Within PBE, the (100) surface of Sc2In2AlN5 (C2/m) (9.1 Å film) is found to have a work function of 4.72 eV. Phosphorus incorporated on the sulfur sublattice (P_S) (next to 1 Sn and 2 Zr) in a sheet of ZrSn₂S₆ (16.7% P) was studied in LDA, where its work function equals 6.50 eV. Within r2SCAN, the (111) facet of fcc palladium (11.2 Å film) is found to have a work function of 5.21 eV. Experiment gives the (111) surface of Pd (Fm-3m) a work function of 5.44 eV ((111) face). Within PBEsol, the (101) facet of Zr₄AuP (P4/mcc) (8.3 Å film) is found to have a work function of 3.63 eV. The (0001) facet of alpha-titanium (P6₃/mmc) (6.9 Å film) was studied in PBEsol, where its work function equals 4.55 eV. Experiment gives the (0001) surface of Ti (P63/mmc) a work function of 4.45 eV (hcp, (0001) face). The (010) facet of MgSi (P-1) (5.8 Å film) was studied in r2SCAN, where its work function equals 3.16 eV. Within PBE, the (001) facet of elemental manganese (Mn) (Fm-3m) (10.5 Å film) (remark: doubtful) is found to have a work function of 4.68 eV. Measurements on Mn (bcc) find a work function of 4.1 eV. Within PBEsol, the (100) surface of WMoSi4 (C2/m) (3.9 Å film) is found to have a work function of 4.47 eV. Within revPBE, the (010) facet of TiNbAl₄ (Amm2) (7.8 Å film) is found to have a work function of 3.84 eV. Within PBEsol, a slab model of the (001) surface of RuCoSi₂ (about 9 Å thick) is found to have a work function of 4.57 eV. The (001) facet of elemental iron (Fe) (Fm-3m) (13.6 Å film) was studied in LDA (remark: doubtful), where its work function equals 4.73 eV. Measurements on Fe (bcc, Im-3m) find a work function of 4.68 eV (single crystal, (001) face). A slab model of the (101) surface of MnFe (about 8 Å thick ({111} on the underlying cubic axes), with Pt for the outermost Mn) was studied in PW91 (remark: doubtful: the cells may be in different spin or electronic states, so their differences needn't come from the stated change), where its work function equals 5.38 eV. Within PBE, the (100) facet of TaMo (Cmmm) (6.5 Å film) is found to have a work function of 3.90 eV. Within PBE+D3, the (110) facet of Li₂AuSn (F-43m) (4.6 Å film) is found to have a work function of 3.71 eV. The (010) surface of IrPtSi2 (P21/m) (5.4 Å film) was studied in PBE, where its work function equals 4.82 eV. A slab model of the (100) surface of calcium monosilicide (CaSi) (about 11 Å thick, with Sr for the outermost Ca) was studied in LDA, where its work function equals 3.35 eV. Within MS2, the (001) surface of Ta2NbC3 (Immm) (9.5 Å film) is found to have a work function of 4.09 eV. The (11-20) surface of Hg (P6/mmm) (14.0 Å film) was studied in PBE, where its work function equals 4.11 eV. In the lab, Hg (solid, R-3m) shows a work function of 4.49 eV (83 to 234 K, photoelectric threshold). The (11-20) facet of hexagonal molybdenum monophosphide (11.2 Å film) was studied in PBEsol, where its work function equals 4.62 eV. Within PBE+D3(BJ), a sheet of TiS2 (P-3m1) (3 layers) is found to have a work function of 5.83 eV. Within LDA, the (111) facet of nickel disilicide (NiSi₂) (Fm-3m) (12.6 Å film) is found to have a work function of 4.78 eV. Measurements on NiSi2 (Fm-3m) find a work function of 5.03 eV. Arsenic incorporated on the tellurium sublattice (As_Te) in a sheet of Y₂Te₂Se (1 in 14) was studied in r2SCAN+D3(BJ)-ATM (remark: doubtful), where its work function equals 6.07 eV. The (100) surface of marcasite-type FeSe2 (Pnnm) (11.7 Å film) was studied in LDA (remark: doubtful), where its work function equals 5.15 eV. A free-standing 2D crystal of 3R graphite (carbon) (4 layers) was studied in PBE, where its work function equals 4.28 eV. In experiments on C (graphene, P63/mmc), the work function is 4.6 eV (monolayer).